Calculated properties

According to DFT (r2SCAN), Ca2GaGe (space group No. 11) has a computed electronic band gap of 0.00 eV.
As measured, AgBiS2 (alloy, Fm-3m) has a band gap of 0.98 eV (295 K, UV-Vis-NIR absorption). At the hybrid DFT (HSE06) level, AgBiS2 (space group R-3m) shows a computed electronic band gap of 1.92 eV.
According to hybrid DFT (HSE06), Hf2CoIrBi2 (space group No. 6) has a computed electronic band gap of 0.85 eV.
At the hybrid DFT (HSE06) level, LiLaPt2Ge2 (space group No. 164) shows a computed electronic band gap of 0.00 eV.
According to r²SCAN+rVV10, Rb3LaU2Se6 (space group C2/m) has a computed electronic band gap of 0.26 eV.
At the DFT (r2SCAN) level, CaB3O5(OH) (space group Pna21) shows a computed electronic band gap of 6.29 eV.
At the DFT (r2SCAN) level, La9Al3O2 (space group No. 164) shows a computed electronic band gap of 0.00 eV.
At the hybrid DFT (HSE06) level, ZnMnSe2 (space group No. 160) shows a computed electronic band gap of 2.40 eV.
According to hybrid DFT (HSE06), MnIrTe4 (space group P2/m) has a computed electronic band gap of 0.00 eV.
At the GW (G0W0@r²SCAN) level, LiBa4Sb3O12 (space group No. 229) shows a computed electronic band gap of 4.03 eV.
At the hybrid DFT (HSE06) level, tetragonal SrZrO3 shows a computed electronic band gap of 5.22 eV.
At the hybrid DFT (HSE06) level, CaNi2(P2O7)2 (space group P1) shows a computed electronic band gap of 1.11 eV.
According to r²SCAN+U, K2Sr3Mn2(P2O7)3 (space group No. 4) has a computed electronic band gap of 4.49 eV.
According to DFT (r2SCAN), Y2FeSi (space group No. 38) has a computed electronic band gap of 0.00 eV.
At the hybrid DFT (HSE06) level, Fr2HF (space group No. 141) shows a computed electronic band gap of 3.57 eV.
According to hybrid DFT (HSE06), Na2Ba4Mo2O11 (space group No. 38) has a computed electronic band gap of 4.01 eV.
At the DFT (r2SCAN) level, LaCoRhP2 (space group I-4m2) shows a computed electronic band gap of 0.00 eV.
According to GW (G0W0@r²SCAN), LuBiO3 (space group No. 62) has a computed electronic band gap of 4.41 eV.
At the DFT (r2SCAN) level, Ti10ZnSb5 (space group I422) shows a computed electronic band gap of 0.00 eV.
According to DFT (r2SCAN), La3Mg4Sn4 (space group No. 71) has a computed electronic band gap of 0.00 eV.
At the r²SCAN+U level, V3OF5 (space group C2/m) shows a computed electronic band gap of 0.28 eV.
According to hybrid DFT (HSE06), CsPaMoO6 (space group Imma) has a computed electronic band gap of 2.65 eV.
According to DFT (r2SCAN), Ba3Pd2Al9 (space group No. 71) has a computed electronic band gap of 0.00 eV.
According to r²SCAN+rVV10, Sr8Bi2Sb3 (space group No. 65) has a computed electronic band gap of 0.00 eV.